Computed values

Formula & Symmetry & Case & Theory & Remark & Result & observed \\
\hline
WRh$_{2}$Co & Ama2 & - & HISS & - & density of states within about 0.4 eV of the Fermi energy 0.398 states/eV per atom; spin polarization around the Fermi energy 14.33 %; largest on-site spin moment 2.089 μB & - \\
Ni$_{2}$Al$_{3}$ & I4/mmm & - & r²SCAN & - & density of states within about 0.4 eV of the Fermi energy 0.266 states/eV per atom & - \\
VPdIr$_{4}$ & C2/m & - & DFT-LDA & - & density of states within about 0.4 eV of the Fermi energy 1.057 states/eV per atom & - \\
orthorhombic BaCaCuZn4Ge3 & Pmm2 & (1+1) SL & r²SCAN & - & density of states within about 0.4 eV of the Fermi energy 0.311 states/eV per atom & - \\
β-W-type Nb$_{3}$In & - & - & HSE & - & density of states within about 0.4 eV of the Fermi energy 0.992 states/eV per atom & - \\
VCrB$_{2}$ & C2/m & (4+4) SL & r²SCAN & - & density of states within about 0.4 eV of the Fermi energy 0.494 states/eV per atom & - \\
HfTiSe$_{3}$ & P2$_{1}$/m & - & DFT-LDA & - & density of states within about 0.4 eV of the Fermi energy 0.604 states/eV per atom & - \\
HfTaCr$_{4}$ & F-43m & - & WC & - & density of states within about 0.4 eV of the Fermi energy 0.753 states/eV per atom & - \\
Ni$_{2}$B & P6$_{3}$/mmc & - & DFT-LDA & - & density of states within about 0.4 eV of the Fermi energy 0.594 states/eV per atom & - \\
BaSrZn2Si2 & P4mm & - & GGA-PBEsol & - & density of states within about 0.4 eV of the Fermi energy 0.189 states/eV per atom & - \\
Ir$_{2}$Rh$_{4}$Al$_{3}$Ga$_{3}$ & Pmmm & (2+2) SL & r2SCAN+SOC & - & density of states within about 0.4 eV of the Fermi energy 0.352 states/eV per atom & - \\
Ta$_{4}$Nb$_{2}$Mo$_{3}$W$_{3}$ & R-3m & (2+2) SL & r2SCAN+SOC & - & density of states within about 0.4 eV of the Fermi energy 0.671 states/eV per atom & - \\
TiW2N & P4/nmm & - & HSEsol & - & density of states within about 0.4 eV of the Fermi energy 0.443 states/eV per atom & - \\
Zr8Rh2FeNi & P422 & 1 + 1 superlattice & LAK & - & density of states within about 0.4 eV of the Fermi energy 1.102 states/eV per atom & - \\
Ge$_{2}$NiSnSr & I4mm & - & WC & - & density of states within about 0.4 eV of the Fermi energy 0.373 states/eV per atom & - \\
BaAg$_{2}$Sb$_{2}$ & I4/mmm & - & HSE12s & - & density of states within about 0.4 eV of the Fermi energy 0.281 states/eV per atom & - \\
BaPdRuSiGe & C222 & (1+1) SL & rMS-RPBEl & - & density of states within about 0.4 eV of the Fermi energy 0.347 states/eV per atom & - \\
VCoSiGe & P2$_{1}$/m & (2+2) SL & HSE & - & density of states within about 0.4 eV of the Fermi energy 0.404 states/eV per atom & - \\
SrAuZn & Pnma & - & HSE & - & density of states within about 0.4 eV of the Fermi energy 0.490 states/eV per atom & - \\
VWIr$_{4}$ & P2/c & (2+2) SL & HSE & - & density of states within about 0.4 eV of the Fermi energy 0.665 states/eV per atom & - \\
Ta$_{2}$GaC & R3m & - & PBEsol+SOC & - & density of states within about 0.4 eV of the Fermi energy 0.318 states/eV per atom & - \\
Fe3N & P6322 & - & mBEEF & - & density of states within about 0.4 eV of the Fermi energy 0.608 states/eV per atom; spin polarization around the Fermi energy -50.75 %; largest on-site spin moment 2.324 μB & ordered moment 2 μB (powder, for Fe, SQUID magnetometry) \\
CoTeS & Pmn2$_{1}$ & - & BEEF-vdW & - & density of states within about 0.4 eV of the Fermi energy 0.508 states/eV per atom; spin polarization around the Fermi energy 18.73 %; largest on-site spin moment 0.956 μB & - \\
BaPdRuGe2 & I-4m2 & - & r²SCAN & - & density of states within about 0.4 eV of the Fermi energy 0.336 states/eV per atom & - \\
Sr$_{2}$Zn$_{2}$In$_{4}$SnPb & P4mm & (2+2) SL & r²SCAN & doubtful: the k-mesh, or the interpolation on it, may be too coarse & density of states within about 0.4 eV of the Fermi energy 0.260 states/eV per atom & - \\
MoWFe$_{2}$Pt$_{4}$ & P4/mmm & (2+2) SL & LDA+SOC & - & density of states within about 0.4 eV of the Fermi energy 0.828 states/eV per atom; largest on-site spin moment 2.761 μB; maximum absolute local orbital moment 0.070 μB & - \\
MgZnPb$_{2}$Bi$_{4}$ & P4/mmm & (2+2) SL & r²SCAN & - & density of states within about 0.4 eV of the Fermi energy 0.496 states/eV per atom & - \\
PdPbS & Pca21 & - & HSE & - & density of states within about 0.4 eV of the Fermi energy 0.172 states/eV per atom & - \\
Hf$_{4}$RuRh$_{3}$ & Amm2 & - & r2SCAN+D3(BJ) & - & density of states within about 0.4 eV of the Fermi energy 0.402 states/eV per atom & - \\
Ti$_{2}$Zn$_{3}$Rh$_{3}$ & R-3m & (2+2) SL & r²SCAN & - & density of states within about 0.4 eV of the Fermi energy 0.582 states/eV per atom & - \\
hexagonal Ni$_{3}$Sn & - & - & r²SCAN & doubtful: the average over energy may be far from the value at the Fermi level itself, and can even change the other way & density of states within about 0.4 eV of the Fermi energy 0.787 states/eV per atom & - \\
HfZrNi$_{2}$Au$_{2}$Al$_{2}$ & P3m1 & (1+1) SL & DFT-LDA & - & density of states within about 0.4 eV of the Fermi energy 0.479 states/eV per atom & - \\